DFT results

Compound  Space group  System  Functional  Remark  Calculated electronic band gap [eV]  experimental value
theta-Al2Cu  I4/mcm  -2.4% biaxial strain in the (100) plane  DFT-PBEsol  -  0.0  unstrained Al2Cu (Al2Cu type, I4/mcm): band gap 0 eV (a metal, no gap)
Cs2HfI3Cl3  Fmm2  -  evGW0@r²SCAN  -  5.2  -
Na2SrSe2  P-3m1  (11-20) in-plane biaxial strain of +2%, no out-of-plane cell relaxation  PBEsol+D3(BJ)  -  2.3  -
C5H5ClIN  P21/m  -  GW (G0W0 from r²SCAN)  -  4.6  -
In6N2P3Sb  Pm  ε_biax = +0.5% in the (010) plane  DFT-HSE06  -  0.0  -
α-WB  I41/amd  +4.5% strain applied along the [100] axis  TM  -  0.0  unstrained WB (I41/amd): band gap 0 eV (a metal, no gap)
ordered In0.4Ga0.6As0.2Sb0.8  R3m  -  HISS+SOC  -  0.2  -
BaAl2TiO6  R32  -  QSGW  -  4.2  -
YFeCd5  P4/mmm  ε_biax = +1.6% in the (110) plane  DFT-HSE06  not the ground state  0.0  -
MgMnCl6  P312  -  GW (G0W0 from r²SCAN)  -  2.6  -
HfCo2P2  P-3m1  -  DFT-HSE06  -  0.0  -
ScPd6In2  P-62m  -  r²SCAN-L  -  0.0  -
NiAgGa4  P4/mmm  -3% uniaxial strain along [001], other dimensions held  BEEF-vdW  -  0.0  -
CdLaCuAsP  Cm  at the lattice parameters of MgLaCuAsP  DFT-HSE06  -  0.6  -
ordered W0.25Mo0.75Se2  P-6m2  -  M06-SX  -  1.6  -
C4Br4S3  P-1  -  DSH  -  4.0  -